Relaxed structures from a DFT study of interstitial Fe in ZrO2 (Pca21)

They can include metastable forms and reference structures, such as a clean host or a free molecule. Learned potentials proposed many of the starting structures, and made any amorphous part.

A periodic cell (FeO64Zr32, charge -1, atomic moments summing to 1.1 μB), relaxed in r2SCAN with forces of up to 0.12 eV/Å left:
97
Lattice="10.5722 0 0 5.2861 -10.1442 0 5.2861 0 -10.1948" pbc="T T T"
Zr 16.169 -8.976 -10.188
Zr 13.35 -6.116 -10.187
Zr 10.709 -3.841 -10.188
Zr 8.071 -1.126 -10.178
Zr 10.874 -8.961 -10.14
Fe 13.753 -8.55 -10.057
O 14.639 -9.955 -8.928
O 19.908 -9.936 -8.921
O 17.273 -5.278 -8.917
O 11.957 -5.246 -8.887
O 9.339 -4.865 -8.91
O 14.617 -4.843 -8.91
O 12.016 -0.215 -8.906
O 6.586 -0.384 -8.828
O 16.599 -7.962 -8.359
O 13.938 -7.248 -8.375
O 8.64 -2.2 -8.353
O 13.909 -2.187 -8.355
O 11.237 -7.965 -8.31
O 8.626 -7.236 -8.347
O 5.962 -2.953 -8.318
O 11.274 -2.882 -8.343
Zr 18.371 -8.967 -7.651
Zr 15.689 -6.256 -7.666
Zr 12.987 -9.001 -7.65
Zr 10.391 -6.238 -7.635
Zr 7.751 -3.891 -7.647
Zr 13.044 -3.881 -7.629
Zr 5.086 -1.209 -7.635
Zr 10.404 -1.188 -7.643
O 9.15 -9.971 -6.364
O 14.434 -9.976 -6.381
O 6.502 -5.28 -6.356
O 11.786 -5.26 -6.35
O 9.143 -4.884 -6.361
O 14.434 -4.888 -6.359
O 11.8 -0.201 -6.381
O 6.487 -0.199 -6.33
O 15.148 -7.267 -5.854
O 7.239 -7.974 -5.82
O 12.499 -7.94 -5.79
O 9.86 -7.259 -5.819
O 7.229 -2.898 -5.801
O 12.511 -2.894 -5.805
O 4.574 -2.215 -5.788
O 9.874 -2.192 -5.811
Zr 16.016 -8.963 -5.148
Zr 10.745 -8.948 -5.088
Zr 8.089 -6.263 -5.099
Zr 13.39 -6.26 -5.086
Zr 5.454 -3.909 -5.084
Zr 10.734 -3.893 -5.085
Zr 8.087 -1.185 -5.105
Zr 13.386 -1.198 -5.1
O 9.362 -9.973 -3.844
O 14.648 -9.956 -3.843
O 6.735 -5.26 -3.799
O 12.012 -5.258 -3.807
O 9.361 -4.891 -3.818
O 14.669 -4.902 -3.798
O 6.722 -0.185 -3.816
O 11.985 -0.206 -3.847
O 5.988 -7.946 -3.368
O 11.299 -7.961 -3.258
O 8.675 -7.281 -3.311
O 13.949 -7.263 -3.27
O 6.001 -2.871 -3.269
O 11.276 -2.888 -3.266
O 3.353 -2.193 -3.268
O 8.64 -2.177 -3.267
Zr 7.751 -8.964 -2.623
Zr 13.097 -8.973 -2.564
Zr 5.131 -1.173 -2.555
Zr 10.418 -1.17 -2.557
Zr 5.155 -6.286 -2.511
Zr 10.413 -6.264 -2.545
Zr 7.765 -3.864 -2.546
Zr 13.053 -3.883 -2.533
O 14.478 -9.954 -1.293
O 9.193 -9.927 -1.314
O 11.799 -5.268 -1.264
O 6.474 -5.166 -1.269
O 3.858 -4.872 -1.26
O 9.176 -4.838 -1.289
O 1.245 -0.187 -1.31
O 6.578 -0.226 -1.29
O 7.108 -7.749 -0.988
O 12.553 -7.937 -0.762
O 4.589 -7.249 -0.69
O 9.856 -7.247 -0.718
O 1.917 -2.875 -0.727
O 7.235 -2.872 -0.692
O 4.574 -2.16 -0.726
O 9.881 -2.176 -0.713
Zr 13.402 -6.252 -0.002
Zr 10.757 -3.877 -0.002
Zr 8.134 -1.163 -0.018

A periodic cell (FeO64Zr32, charge +1, atomic moments summing to 0.9 μB), relaxed in r2SCAN with forces of up to 0.26 eV/Å left:
97
Lattice="10.5722 0 0 5.2861 -10.1442 0 5.2861 0 -10.1948" pbc="T T T"
Zr 16.234 -8.957 -10.17
Zr 10.71 -8.947 -10.179
Zr 10.723 -3.857 -10.193
Zr 8.066 -1.246 -10.173
Fe 13.864 -8.614 -9.986
O 14.688 -9.953 -8.905
O 19.949 -9.958 -8.898
O 17.283 -5.255 -8.919
O 11.984 -5.231 -8.908
O 9.355 -4.872 -8.915
O 14.632 -4.877 -8.916
O 6.714 -0.213 -8.888
O 12.065 -0.187 -8.888
O 13.889 -7.326 -8.487
O 11.264 -7.957 -8.36
O 16.621 -7.941 -8.359
O 8.647 -7.258 -8.385
O 6.012 -2.887 -8.375
O 11.29 -2.862 -8.369
O 8.651 -2.2 -8.371
O 13.941 -2.198 -8.362
Zr 15.702 -6.255 -7.666
Zr 13.003 -8.986 -7.552
Zr 18.385 -8.951 -7.606
Zr 10.406 -6.257 -7.644
Zr 7.77 -3.896 -7.641
Zr 13.048 -3.869 -7.627
Zr 5.128 -1.2 -7.639
Zr 10.426 -1.188 -7.627
O 6.492 -5.28 -6.378
O 11.786 -5.262 -6.364
O 9.141 -4.894 -6.365
O 14.434 -4.899 -6.38
O 11.786 -0.189 -6.36
O 9.146 -9.976 -6.337
O 14.421 -9.991 -6.346
O 6.482 -0.191 -6.336
O 15.108 -7.299 -5.907
O 7.217 -7.966 -5.796
O 12.47 -7.94 -5.79
O 9.843 -7.278 -5.835
O 7.219 -2.898 -5.818
O 12.506 -2.893 -5.81
O 4.57 -2.208 -5.819
O 9.862 -2.206 -5.826
Zr 10.711 -8.958 -5.065
Zr 16.002 -8.962 -5.121
Zr 8.089 -6.258 -5.097
Zr 13.377 -6.246 -5.099
Zr 5.443 -3.9 -5.11
Zr 10.723 -3.899 -5.094
Zr 8.086 -1.208 -5.078
Zr 13.376 -1.206 -5.088
O 9.345 -9.965 -3.786
O 14.646 -9.961 -3.814
O 6.706 -5.251 -3.822
O 11.989 -5.273 -3.818
O 9.348 -4.892 -3.819
O 14.64 -4.885 -3.826
O 6.711 -0.187 -3.816
O 11.982 -0.202 -3.827
O 11.286 -7.963 -3.252
O 5.987 -7.942 -3.321
O 8.656 -7.27 -3.289
O 13.948 -7.265 -3.305
O 5.996 -2.856 -3.286
O 11.28 -2.884 -3.274
O 3.353 -2.192 -3.259
O 8.647 -2.181 -3.261
Zr 7.729 -8.958 -2.619
Zr 13.084 -8.968 -2.581
Zr 5.129 -6.253 -2.552
Zr 7.762 -3.869 -2.57
Zr 13.044 -3.9 -2.57
Zr 10.412 -6.265 -2.547
Zr 5.132 -1.193 -2.544
Zr 10.425 -1.177 -2.542
O 14.445 -9.943 -1.26
O 11.792 -5.264 -1.268
O 6.49 -5.201 -1.284
O 3.863 -4.863 -1.275
O 9.169 -4.833 -1.292
O 6.554 -0.218 -1.278
O 1.212 -0.144 -1.262
O 9.078 -9.894 -1.212
O 12.567 -7.918 -0.776
O 7.167 -7.816 -0.847
O 9.856 -7.254 -0.689
O 4.593 -7.24 -0.728
O 1.927 -2.893 -0.746
O 7.231 -2.885 -0.714
O 4.579 -2.158 -0.725
O 9.89 -2.173 -0.708
Zr 13.397 -6.223 -0.006
Zr 8.065 -6.095 -0.032
Zr 10.744 -3.888 -0.006
Zr 8.123 -1.198 -0.003

A periodic cell (FeO64Zr32, charge +1, atomic moments summing to 2.9 μB), relaxed in r2SCAN with forces of up to 0.17 eV/Å left:
97
Lattice="10.5722 0 0 5.2861 -10.1442 0 5.2861 0 -10.1948" pbc="T T T"
Zr 16.212 -8.967 -10.17
Zr 10.703 -8.939 -10.179
Zr 10.735 -3.861 -10.185
Zr 8.111 -1.258 -10.168
Zr 13.418 -1.196 -10.189
Fe 13.718 -8.635 -9.966
O 14.713 -9.991 -8.894
O 19.969 -9.959 -8.893
O 12.002 -5.23 -8.903
O 17.29 -5.248 -8.91
O 9.368 -4.88 -8.91
O 14.644 -4.857 -8.918
O 6.774 -0.157 -8.901
O 12.074 -0.179 -8.892
O 11.283 -7.951 -8.353
O 16.619 -7.943 -8.362
O 8.657 -7.26 -8.381
O 13.912 -7.278 -8.411
O 6.036 -2.862 -8.383
O 11.308 -2.864 -8.367
O 8.672 -2.218 -8.372
O 13.955 -2.188 -8.35
Zr 15.704 -6.258 -7.662
Zr 18.39 -8.949 -7.61
Zr 10.421 -6.256 -7.638
Zr 7.782 -3.901 -7.634
Zr 13.063 -3.865 -7.621
Zr 5.149 -1.189 -7.636
Zr 10.442 -1.196 -7.617
Zr 13.037 -8.965 -7.499
O 6.504 -5.274 -6.367
O 11.8 -5.259 -6.356
O 9.152 -4.892 -6.358
O 14.45 -4.889 -6.37
O 11.803 -0.189 -6.359
O 9.162 -9.968 -6.342
O 14.441 -9.992 -6.329
O 6.498 -0.185 -6.333
O 15.124 -7.294 -5.883
O 7.231 -7.963 -5.799
O 12.478 -7.934 -5.757
O 9.855 -7.272 -5.829
O 7.231 -2.892 -5.814
O 12.516 -2.89 -5.806
O 4.587 -2.202 -5.825
O 9.872 -2.208 -5.814
Zr 10.719 -8.951 -5.063
Zr 16.018 -8.963 -5.115
Zr 8.097 -6.255 -5.093
Zr 13.395 -6.238 -5.09
Zr 5.457 -3.896 -5.101
Zr 10.736 -3.901 -5.085
Zr 8.101 -1.208 -5.065
Zr 13.393 -1.202 -5.094
O 9.349 -9.96 -3.798
O 14.659 -9.956 -3.802
O 6.72 -5.252 -3.813
O 12.004 -5.27 -3.809
O 9.36 -4.893 -3.813
O 14.656 -4.888 -3.817
O 6.719 -0.183 -3.809
O 11.997 -0.202 -3.826
O 6.004 -7.943 -3.325
O 8.665 -7.269 -3.286
O 13.956 -7.261 -3.288
O 6.015 -2.857 -3.283
O 11.293 -2.881 -3.265
O 3.372 -2.194 -3.268
O 8.663 -2.176 -3.253
O 11.287 -7.965 -3.237
Zr 7.746 -8.961 -2.633
Zr 13.089 -8.963 -2.568
Zr 7.769 -3.861 -2.57
Zr 13.062 -3.895 -2.564
Zr 5.144 -6.259 -2.54
Zr 10.421 -6.265 -2.54
Zr 5.142 -1.177 -2.544
Zr 10.443 -1.173 -2.533
O 14.455 -9.938 -1.253
O 11.801 -5.266 -1.26
O 6.508 -5.196 -1.276
O 3.874 -4.865 -1.269
O 9.19 -4.82 -1.29
O 6.563 -0.217 -1.27
O 1.239 -0.131 -1.26
O 9.145 -9.927 -1.244
O 7.116 -7.787 -0.859
O 12.549 -7.921 -0.76
O 9.823 -7.265 -0.685
O 4.574 -7.24 -0.726
O 1.946 -2.89 -0.746
O 7.254 -2.888 -0.705
O 4.602 -2.172 -0.728
O 9.91 -2.159 -0.699
Zr 13.398 -6.225 0
Zr 8.093 -6.055 -0.029
Zr 10.765 -3.874 -0.004

A periodic cell (FeO64Zr32, charge +3, atomic moments summing to 1 μB), relaxed in r2SCAN with forces of up to 0.32 eV/Å left:
97
Lattice="10.5722 0 0 5.2861 -10.1442 0 5.2861 0 -10.1948" pbc="T T T"
Zr 16.377 -8.957 -10.176
Zr 18.697 -6.202 -10.19
Zr 8.079 -1.316 -10.191
Zr 13.458 -1.229 -10.179
Zr 10.71 -8.931 -10.131
Fe 13.829 -8.7 -9.946
O 12.479 -9.88 -9.096
O 14.93 -9.901 -8.954
O 11.995 -5.217 -8.9
O 17.306 -5.189 -8.904
O 9.367 -4.852 -8.905
O 14.649 -4.91 -8.917
O 12.232 -0.112 -8.881
O 20.152 -10.065 -8.846
O 13.872 -7.38 -8.579
O 6.103 -2.722 -8.514
O 16.689 -7.874 -8.4
O 8.684 -7.293 -8.448
O 11.316 -2.828 -8.415
O 13.964 -2.263 -8.367
O 8.672 -2.161 -8.4
O 11.273 -7.908 -8.285
Zr 15.731 -6.253 -7.672
Zr 10.385 -6.247 -7.631
Zr 7.793 -3.86 -7.647
Zr 13.028 -3.88 -7.607
Zr 10.451 -1.186 -7.629
Zr 18.426 -8.907 -7.543
Zr 5.08 -1.308 -7.499
Zr 13.043 -8.817 -7.339
O 14.395 -10.029 -6.351
O 6.47 -5.28 -6.374
O 14.434 -4.915 -6.372
O 6.453 -0.135 -6.421
O 9.085 -10.02 -6.275
O 11.764 -5.267 -6.344
O 9.099 -4.897 -6.349
O 11.743 -0.168 -6.349
O 14.943 -7.413 -6.06
O 9.749 -7.332 -5.872
O 7.113 -2.843 -5.905
O 9.807 -2.246 -5.884
O 17.699 -7.929 -5.806
O 12.451 -2.888 -5.835
O 4.492 -2.253 -5.775
O 12.37 -7.905 -5.662
Zr 15.962 -8.964 -5.115
Zr 8.067 -6.258 -5.08
Zr 13.36 -6.21 -5.067
Zr 5.432 -3.935 -5.088
Zr 10.684 -3.897 -5.087
Zr 8.063 -1.229 -5.099
Zr 10.638 -8.977 -5.043
Zr 13.301 -1.231 -5.039
O 6.674 -0.211 -3.853
O 14.616 -9.972 -3.817
O 11.952 -5.296 -3.797
O 6.687 -5.243 -3.817
O 9.339 -4.922 -3.812
O 14.609 -4.893 -3.822
O 11.939 -0.192 -3.825
O 9.302 -9.981 -3.739
O 5.988 -7.932 -3.307
O 8.642 -7.288 -3.281
O 13.964 -7.287 -3.337
O 5.999 -2.869 -3.297
O 11.282 -2.87 -3.312
O 8.644 -2.213 -3.327
O 11.245 -8.007 -3.206
O 3.341 -2.2 -3.235
Zr 7.708 -8.979 -2.633
Zr 13.081 -8.99 -2.606
Zr 10.411 -6.29 -2.557
Zr 7.771 -3.866 -2.569
Zr 13.022 -3.908 -2.57
Zr 5.142 -1.216 -2.553
Zr 5.109 -6.256 -2.537
Zr 10.409 -1.174 -2.537
O 11.769 -5.297 -1.25
O 6.506 -5.227 -1.278
O 3.863 -4.859 -1.274
O 9.185 -4.879 -1.297
O 1.174 -0.157 -1.259
O 6.565 -0.236 -1.283
O 9.039 -9.871 -1.169
O 14.429 -9.938 -1.234
O 7.245 -7.859 -0.751
O 12.607 -7.884 -0.825
O 12.485 -2.913 -0.789
O 9.866 -2.222 -0.776
O 4.638 -7.225 -0.722
O 7.24 -2.897 -0.731
O 4.579 -2.152 -0.737
O 9.772 -7.395 -0.605
Zr 8.058 -6.028 -0.037
Zr 5.446 -3.85 -0.002
Zr 10.75 -3.886 -0.019

A periodic cell (FeO64Zr32, charge +3, atomic moments summing to 2.9 μB), relaxed in r2SCAN with forces of up to 0.33 eV/Å left:
97
Lattice="10.5722 0 0 5.2861 -10.1442 0 5.2861 0 -10.1948" pbc="T T T"
Zr 16.362 -8.913 -10.191
Zr 18.718 -6.196 -10.192
Zr 13.45 -1.215 -10.178
Zr 10.717 -8.934 -10.116
Zr 8.065 -1.36 -10.123
Fe 13.805 -8.755 -9.93
O 12.392 -9.98 -9.009
O 14.91 -9.921 -8.96
O 12.02 -5.219 -8.911
O 17.313 -5.196 -8.907
O 14.664 -4.916 -8.911
O 9.38 -4.849 -8.905
O 12.204 -0.118 -8.881
O 20.106 -10.025 -8.834
O 13.901 -7.415 -8.614
O 6.134 -2.71 -8.517
O 16.689 -7.883 -8.401
O 8.691 -7.28 -8.43
O 11.337 -2.834 -8.404
O 13.989 -2.25 -8.365
O 8.7 -2.186 -8.363
O 11.3 -7.907 -8.264
Zr 15.742 -6.255 -7.671
Zr 18.429 -8.917 -7.559
Zr 10.4 -6.243 -7.63
Zr 7.8 -3.885 -7.634
Zr 13.05 -3.877 -7.611
Zr 10.47 -1.191 -7.623
Zr 5.116 -1.264 -7.527
Zr 13.045 -8.794 -7.264
O 14.408 -10.043 -6.353
O 6.481 -5.279 -6.378
O 14.458 -4.915 -6.368
O 6.467 -0.124 -6.376
O 9.101 -10.002 -6.271
O 11.788 -5.271 -6.349
O 9.121 -4.897 -6.347
O 11.764 -0.172 -6.348
O 14.901 -7.446 -6.1
O 9.769 -7.321 -5.856
O 7.149 -2.859 -5.882
O 9.844 -2.235 -5.853
O 17.694 -7.919 -5.816
O 12.485 -2.896 -5.825
O 4.531 -2.234 -5.801
O 12.372 -7.903 -5.611
Zr 15.976 -8.971 -5.122
Zr 8.083 -6.26 -5.074
Zr 13.375 -6.191 -5.056
Zr 5.443 -3.921 -5.091
Zr 10.704 -3.898 -5.078
Zr 8.078 -1.233 -5.083
Zr 10.634 -8.972 -5.013
Zr 13.329 -1.233 -5.046
O 14.625 -9.961 -3.815
O 11.971 -5.284 -3.802
O 6.692 -5.244 -3.823
O 9.341 -4.911 -3.81
O 14.622 -4.888 -3.823
O 6.683 -0.216 -3.831
O 11.947 -0.196 -3.831
O 9.308 -9.983 -3.724
O 5.993 -7.933 -3.317
O 8.647 -7.29 -3.281
O 13.975 -7.273 -3.324
O 6.001 -2.867 -3.289
O 11.291 -2.87 -3.294
O 8.651 -2.196 -3.302
O 11.254 -8.01 -3.178
O 3.359 -2.201 -3.245
Zr 7.707 -8.981 -2.641
Zr 13.091 -8.985 -2.598
Zr 7.776 -3.865 -2.582
Zr 13.037 -3.906 -2.573
Zr 5.128 -6.251 -2.538
Zr 10.422 -6.286 -2.535
Zr 5.147 -1.217 -2.533
Zr 10.418 -1.17 -2.527
O 11.807 -5.276 -1.258
O 6.537 -5.227 -1.285
O 3.893 -4.851 -1.275
O 9.199 -4.821 -1.295
O 6.557 -0.213 -1.273
O 1.181 -0.133 -1.253
O 9.039 -9.855 -1.164
O 14.436 -9.936 -1.229
O 12.642 -7.892 -0.801
O 12.495 -2.913 -0.79
O 7.263 -7.859 -0.747
O 9.87 -7.271 -0.673
O 4.668 -7.217 -0.71
O 7.236 -2.877 -0.739
O 9.888 -2.196 -0.745
O 4.574 -2.142 -0.709
Zr 8.098 -6.02 -0.056
Zr 5.47 -3.854 -0.002
Zr 10.763 -3.884 -0.02

A periodic cell (FeO64Zr32, charge +5, atomic moments summing to 2.9 μB), relaxed in r2SCAN with forces of up to 0.55 eV/Å left:
97
Lattice="10.5722 0 0 5.2861 -10.1442 0 5.2861 0 -10.1948" pbc="T T T"
Zr 18.704 -6.144 -10.159
Zr 13.282 -6.041 -10.175
Zr 15.992 -3.89 -10.183
Zr 10.728 -3.824 -10.192
Zr 10.671 -8.931 -10.101
Zr 7.944 -1.457 -10.117
Zr 13.486 -1.269 -10.124
Zr 16.658 -8.903 -10.046
Fe 13.915 -8.799 -9.973
O 12.608 -9.786 -9.122
O 15.049 -9.871 -9.032
O 12.001 -5.18 -8.859
O 17.328 -5.095 -8.852
O 14.667 -5.016 -8.888
O 9.39 -4.837 -8.866
O 12.416 -0.024 -8.792
O 15.038 -0.039 -8.833
O 13.915 -7.498 -8.662
O 6.273 -2.514 -8.722
O 8.736 -7.342 -8.53
O 11.411 -2.727 -8.504
O 14.119 -2.409 -8.455
O 8.756 -2.163 -8.397
O 11.334 -7.859 -8.299
O 16.771 -7.779 -8.335
Zr 10.36 -6.256 -7.613
Zr 15.751 -6.222 -7.586
Zr 13.027 -3.864 -7.573
Zr 7.82 -3.821 -7.597
Zr 10.488 -1.213 -7.568
Zr 5.141 -1.383 -7.433
Zr 18.489 -8.775 -7.334
Zr 13.017 -8.706 -7.202
O 14.355 -10.053 -6.377
O 6.427 -0.061 -6.422
O 6.446 -5.217 -6.314
O 11.713 -5.246 -6.314
O 9.057 -4.937 -6.308
O 14.398 -4.938 -6.336
O 11.698 -0.089 -6.311
O 9.064 -10.103 -6.231
O 14.75 -7.485 -6.16
O 6.92 -2.705 -6.055
O 9.533 -7.492 -6.015
O 9.69 -2.312 -5.955
O 12.31 -2.798 -5.945
O 17.533 -7.827 -5.753
O 4.355 -2.347 -5.808
O 12.207 -7.822 -5.621
Zr 15.876 -8.958 -5.083
Zr 10.634 -3.892 -5.065
Zr 8.011 -1.228 -5.112
Zr 10.568 -9.005 -4.999
Zr 8.026 -6.238 -5.001
Zr 13.315 -6.194 -5.025
Zr 5.379 -3.916 -5.027
Zr 13.243 -1.266 -5.004
O 14.554 -10.002 -3.817
O 11.912 -5.305 -3.762
O 6.669 -5.23 -3.764
O 9.334 -4.954 -3.774
O 14.573 -4.912 -3.797
O 6.623 -0.229 -3.848
O 11.875 -0.185 -3.815
O 9.251 -10.003 -3.678
O 13.972 -7.338 -3.396
O 11.303 -2.827 -3.396
O 8.639 -2.278 -3.424
O 5.955 -7.933 -3.272
O 8.636 -7.33 -3.28
O 5.997 -2.853 -3.3
O 3.35 -2.248 -3.273
O 11.215 -8.022 -3.202
Zr 7.638 -9.001 -2.636
Zr 13.048 -9.012 -2.614
Zr 12.992 -3.919 -2.576
Zr 5.078 -6.258 -2.511
Zr 10.412 -6.312 -2.528
Zr 7.771 -3.865 -2.524
Zr 5.113 -1.234 -2.5
Zr 10.362 -1.19 -2.535
O 9.141 -4.97 -1.252
O 3.836 -4.845 -1.255
O 14.366 -9.958 -1.205
O 11.718 -5.305 -1.198
O 6.48 -5.242 -1.234
O 1.078 -0.16 -1.226
O 6.519 -0.213 -1.233
O 8.868 -9.961 -1.138
O 12.631 -7.788 -0.905
O 12.379 -2.923 -0.897
O 9.778 -2.315 -0.88
O 7.183 -2.861 -0.775
O 7.286 -7.918 -0.703
O 4.64 -7.218 -0.723
O 4.468 -2.179 -0.737
O 9.802 -7.587 -0.592

A periodic cell (FeO64Zr32, atomic moments summing to 2 μB), relaxed in r2SCAN with forces of up to 0.17 eV/Å left:
97
Lattice="10.5722 0 0 5.2861 -10.1442 0 5.2861 0 -10.1948" pbc="T T T"
Zr 13.336 -6.237 -10.18
Zr 15.999 -3.86 -10.185
Zr 13.367 -1.178 -10.183
Zr 18.68 -6.221 -10.142
O 14.632 -9.922 -8.915
O 19.917 -9.933 -8.911
O 11.978 -5.224 -8.916
O 17.271 -5.213 -8.908
O 9.353 -4.861 -8.905
O 14.622 -4.853 -8.916
O 6.703 -0.157 -8.915
O 11.98 -0.163 -8.918
O 11.281 -7.922 -8.386
O 16.569 -7.913 -8.414
O 13.903 -7.226 -8.365
O 5.98 -2.846 -8.369
O 11.265 -2.845 -8.377
O 8.622 -2.16 -8.373
O 13.909 -2.157 -8.359
O 8.651 -7.255 -8.343
Zr 18.318 -8.941 -7.65
Zr 15.691 -6.229 -7.677
Zr 13.031 -3.853 -7.653
Zr 13.043 -8.931 -7.647
Zr 10.408 -6.236 -7.637
Zr 7.754 -3.852 -7.643
Zr 10.395 -1.153 -7.649
Zr 5.117 -1.149 -7.642
O 9.13 -9.923 -6.368
O 14.411 -9.934 -6.363
O 6.484 -5.23 -6.372
O 11.777 -5.223 -6.38
O 9.131 -4.862 -6.375
O 14.429 -4.837 -6.376
O 6.489 -0.153 -6.37
O 11.762 -0.152 -6.367
O 15.148 -7.244 -5.898
O 7.191 -7.927 -5.842
O 12.474 -7.914 -5.845
O 9.85 -7.226 -5.81
O 7.199 -2.867 -5.815
O 12.485 -2.844 -5.834
O 4.567 -2.159 -5.82
O 9.841 -2.181 -5.834
Zr 13.393 -6.227 -5.153
Zr 10.727 -8.924 -5.094
Zr 15.99 -8.921 -5.093
Zr 8.055 -6.227 -5.124
Zr 5.42 -3.87 -5.101
Zr 10.718 -3.872 -5.107
Zr 8.083 -1.175 -5.107
Zr 13.364 -1.149 -5.115
O 14.656 -10.002 -3.829
O 9.342 -9.925 -3.82
O 6.677 -5.249 -3.822
O 11.987 -5.217 -3.836
O 14.619 -4.896 -3.816
O 9.28 -4.818 -3.837
O 6.677 -0.201 -3.84
O 11.993 -0.172 -3.822
O 14.047 -7.403 -3.466
O 5.999 -7.944 -3.277
O 11.281 -7.932 -3.252
O 8.588 -7.266 -3.326
O 5.96 -2.876 -3.264
O 11.261 -2.859 -3.287
O 3.346 -2.156 -3.298
O 8.606 -2.16 -3.254
Zr 13.073 -9.065 -2.55
Zr 7.752 -8.954 -2.56
Zr 7.729 -3.856 -2.557
Zr 5.106 -1.159 -2.564
Zr 5.133 -6.245 -2.544
Zr 10.237 -6.21 -2.53
Zr 13.041 -3.809 -2.543
Zr 10.412 -1.181 -2.544
Fe 12.629 -6.627 -2.381
O 14.449 -9.955 -1.25
O 9.146 -9.933 -1.274
O 6.479 -5.24 -1.268
O 11.752 -5.21 -1.272
O 3.856 -4.831 -1.266
O 1.216 -0.171 -1.271
O 6.504 -0.206 -1.27
O 9.086 -4.845 -1.249
O 7.208 -7.936 -0.734
O 12.489 -7.949 -0.723
O 4.584 -7.243 -0.729
O 9.813 -7.24 -0.716
O 7.198 -2.865 -0.711
O 1.908 -2.833 -0.731
O 4.551 -2.162 -0.734
O 9.845 -2.178 -0.718
Zr 5.443 -8.941 -0.002
Zr 10.726 -8.939 -0.018
Zr 5.428 -3.855 -0.007
Zr 2.797 -1.149 0

A periodic cell (FeO64Zr32, charge -2), relaxed in r2SCAN with forces of up to 0.24 eV/Å left:
97
Lattice="10.5722 0 0 5.2861 -10.1442 0 5.2861 0 -10.1948" pbc="T T T"
Zr 10.734 -8.93 -10.184
Zr 13.357 -1.155 -10.175
Zr 15.956 -8.888 -10.124
Zr 8.059 -1.162 -10.138
O 11.921 -5.196 -9.007
O 17.235 -5.229 -8.958
O 14.644 -4.807 -8.998
O 14.665 -10.028 -8.883
O 19.913 -9.895 -8.896
O 9.268 -4.829 -8.933
O 11.994 -0.173 -8.887
O 6.679 -0.146 -8.897
O 14.075 -7.481 -8.706
O 8.585 -7.252 -8.381
O 11.279 -2.87 -8.363
O 5.992 -2.842 -8.383
O 13.946 -2.151 -8.382
O 11.314 -7.895 -8.346
O 16.558 -7.939 -8.317
O 8.613 -2.185 -8.319
Fe 12.751 -6.514 -7.769
Zr 7.705 -3.893 -7.666
Zr 18.3 -8.947 -7.638
Zr 10.265 -6.228 -7.648
Zr 15.487 -6.223 -7.605
Zr 13.091 -3.917 -7.646
Zr 5.107 -1.154 -7.65
Zr 10.413 -1.201 -7.629
Zr 13.064 -8.938 -7.481
O 11.839 -5.332 -6.453
O 9.142 -9.929 -6.351
O 6.517 -5.27 -6.389
O 9.141 -4.843 -6.371
O 14.481 -9.967 -6.307
O 14.555 -4.679 -6.291
O 6.504 -0.231 -6.332
O 11.803 -0.205 -6.344
O 7.235 -7.98 -5.775
O 15.201 -7.256 -5.754
O 9.863 -7.236 -5.802
O 7.222 -2.882 -5.792
O 12.491 -2.886 -5.797
O 9.856 -2.189 -5.771
O 4.591 -2.117 -5.781
O 12.539 -8.168 -5.486
Zr 13.403 -6.296 -5.182
Zr 10.709 -8.977 -5.052
Zr 16.03 -8.98 -5.071
Zr 8.051 -6.235 -5.119
Zr 5.46 -3.867 -5.091
Zr 10.742 -3.894 -5.122
Zr 8.079 -1.172 -5.069
Zr 13.384 -1.185 -5.093
O 11.966 -5.261 -3.882
O 9.315 -4.856 -3.86
O 9.32 -9.953 -3.774
O 14.623 -9.952 -3.784
O 6.686 -5.252 -3.835
O 14.619 -4.895 -3.812
O 6.664 -0.235 -3.759
O 11.985 -0.189 -3.796
O 5.968 -7.959 -3.254
O 8.594 -7.232 -3.288
O 11.246 -2.889 -3.27
O 3.331 -2.188 -3.262
O 11.21 -7.978 -3.208
O 13.899 -7.256 -3.201
O 5.956 -2.873 -3.225
O 8.612 -2.164 -3.241
Zr 5.086 -6.253 -2.551
Zr 10.388 -6.229 -2.607
Zr 7.734 -3.868 -2.566
Zr 13.042 -3.901 -2.59
Zr 7.747 -8.937 -2.534
Zr 13.001 -8.941 -2.54
Zr 5.098 -1.166 -2.495
Zr 10.391 -1.175 -2.53
O 14.397 -9.927 -1.251
O 6.475 -5.209 -1.325
O 11.785 -5.245 -1.322
O 3.839 -4.858 -1.277
O 9.163 -4.818 -1.326
O 1.184 -0.159 -1.253
O 9.086 -9.933 -1.221
O 6.441 -0.14 -1.216
O 7.163 -7.903 -0.77
O 9.87 -7.235 -0.84
O 12.482 -7.94 -0.688
O 4.563 -7.215 -0.677
O 1.935 -2.855 -0.745
O 7.2 -2.84 -0.733
O 4.553 -2.162 -0.687
O 9.858 -2.145 -0.712
Zr 8.108 -6.218 -0.068
Zr 13.326 -6.226 -0.018
Zr 5.427 -3.87 -0.012
Zr 10.738 -3.869 -0.043
